DFT results

At the Stillinger-Weber (force field) level, cinnabar-type cadmium(II) telluride ((10-10) biaxial strain, ε = +2.4%) shows a lowest zone-centre optic mode frequency (negative when imaginary) of -25.85 cm⁻¹.
At the r2SCAN meta-GGA level, Co2C [Pnnm] (-0.75% biaxial strain in the (001) plane) shows an a-axis lattice constant of 4.288 angstrom, a lattice constant b of 4.290 angstrom, a c-axis length of 2.871 angstrom, a mass density of 8.170 g cm⁻³, a mean nearest-neighbour (NN) spacing of 1.869 angstrom and a shortest C nearest-neighbour distance of 1.869 angstrom. Measurements on Co2C (Pnnm) find a = 4.447, b = 4.371, c = 2.897 Å (X-ray powder diffraction, on the paper's own axes). Measurements on unstrained Co2C (Pnnm) find a density of 7.76 g/cm³.
At the GGA-PBEsol level, SnCdS2 [P3m1] shows a calculated band-gap energy of 0.8 eV.
According to TM, AuCu3Zn4 [P4/mmm] (remark: doubtful: it includes the strain energy of another functional's geometry) has an enthalpy of formation of -0.1 eV atom⁻¹.